Computed values

formula	symmetry	system	functional	remark	result	measured
Al1 As3 In2	#8	-	PBEsol	-	me* 0.03 mₑ	-
C₇H₅ClO₂	#4	-	HSE06+D3	-	average volume per atom 10.8 Å^3/atom	volume 11.10 Å³/atom (298 K, diffraction)
Au1 In4 Ni7	#187	-	LDA	-	density of states within about 0.4 eV of the Fermi energy 0.750 states/eV per atom	-
Ga4 Mn5 Zn1	#123	+2.4% biaxial strain in the (001) plane, other dimensions held	SOGGA11	-	calculated Eg 0.00 eV	-
Ag3 Ba1 Ga4 Pd1 Sr1	#24	-	r²SCAN	-	average volume per atom 22.2 Å^3/atom	-
Ba1 F6 Os1	#148	-	r²SCAN	doubtful: the run may have ended in a false, metastable or unconverged electronic or spin state	minimum optical phonon frequency ω_min at the Γ point (imaginary modes negative) -324.1 cm^-1	-
C15 NbCr₂	-	at 3 GPa	mBEEF	-	average volume per atom 13.2 Å^3/atom	NbCr2 (Fd-3m) at ambient pressure: volume 14.13 Å³/atom (diffraction)
Ca2Cu5Al2	P4/mmm	-	PBEsol	-	average volume per atom 17.0 Å^3/atom	-
Cu1 Ir3 Zn4	#69	-	PBEsol	doubtful: it relaxed to a cell whose proportions differ from the given one's by over 8%	density of states within about 0.4 eV of the Fermi energy 0.415 states/eV per atom	-
Ir1 O6 Sr2 Zr1	#12	-	MACE-MPA-0 (machine-learned potential)	-	average volume per atom 13.5 Å^3/atom	-
ordered NbMo₂.₅W₂.₅	#13	+1% biaxial strain in the (001) plane	HSE06	-	average volume per atom 16.1 Å^3/atom	-
Ag1 In1 Se4 Si1	#82	-	MS2	-	harmonic average of the effective mass of holes over crystal directions 1.104 mₑ	-